Relaxed structures from a DFT study of Fe on Sc's site in Sc2O3 (Ia-3)

They can include metastable forms and reference structures, such as a clean host or a free molecule. Learned potentials proposed many of the starting structures, and made any amorphous part.

A periodic cell (FeO48Sc31, charge +2, net moment 3 μB), relaxed in DD-RSH-CAM with forces of up to 0.16 eV/Å left:
80
Lattice="0 0 -9.8336 0 9.8336 0 9.8336 0 0" pbc="T T T"
Sc 7.356 2.097 -9.828
Sc 2.479 2.829 -9.78
O 8.564 8.608 -9.018
O 3.557 1.306 -8.898
O 6.312 3.62 -8.894
O 1.379 6.252 -8.891
O 9.015 1.269 -8.611
O 5.86 6.315 -8.556
O 1.224 9.016 -8.568
O 6.25 0.944 -8.455
O 0.937 3.558 -8.529
O 8.535 5.919 -8.462
O 3.912 8.46 -8.539
O 3.62 3.977 -8.448
Sc 4.937 2.473 -7.722
Sc 0.005 7.355 -7.739
Sc 2.828 0.056 -7.356
Sc 2.112 4.938 -7.363
Sc 7.025 4.932 -7.374
Sc 7.735 9.826 -7.359
Sc 0.054 2.479 -7.007
Sc 4.899 7.37 -7.029
O 1.306 0.938 -6.277
O 8.552 3.973 -6.317
O 3.616 5.869 -6.294
O 8.888 8.452 -6.254
O 6.212 8.89 -6.317
O 3.976 1.387 -6.215
O 5.867 3.542 -6.219
O 0.941 6.314 -6.215
O 8.459 1.296 -5.922
O 1.386 3.621 -5.859
O 6.29 6.216 -5.871
O 3.517 8.554 -5.863
Sc 4.916 0 -4.92
Sc 9.832 -0.001 -4.919
Sc 2.472 2.114 -4.898
Sc 7.369 2.806 -4.936
Sc -0.001 4.916 -4.919
Sc 4.915 4.917 -4.919
Sc 2.462 7.026 -4.903
Sc 7.359 7.72 -4.94
O 6.314 1.279 -3.975
O 3.541 3.617 -3.967
O 8.445 6.212 -3.98
O 1.373 8.536 -3.915
O 0.944 1.381 -3.584
O 8.889 3.519 -3.624
O 3.964 6.291 -3.619
O 5.855 8.446 -3.623
O 8.525 8.896 -3.561
O 3.62 0.942 -3.523
O 6.215 3.965 -3.545
O 1.278 5.861 -3.52
Sc 4.931 2.462 -2.809
Sc 9.776 7.354 -2.832
Sc 2.097 0.008 -2.481
Sc 2.805 4.9 -2.465
Sc 7.719 4.896 -2.475
Sc 7.003 9.778 -2.481
Sc 9.823 2.477 -2.101
Sc 4.895 7.36 -2.116
O 1.296 3.912 -1.376
O 6.212 5.856 -1.39
O 3.58 8.888 -1.383
O 8.607 0.818 -1.272
O 5.919 1.374 -1.299
O 3.972 3.518 -1.282
O 8.895 6.275 -1.309
O 0.817 8.566 -1.227
O 8.451 3.581 -0.948
O 3.518 6.212 -0.946
O 6.274 8.526 -0.94
O 1.267 1.224 -0.82
Sc 7.354 7.004 -0.058
Sc 4.916 0 -0.003
Fe 9.831 0 -0.002
Sc 4.916 4.917 -0.002
Sc 9.832 4.916 -0.002
Sc 2.477 7.735 -0.01
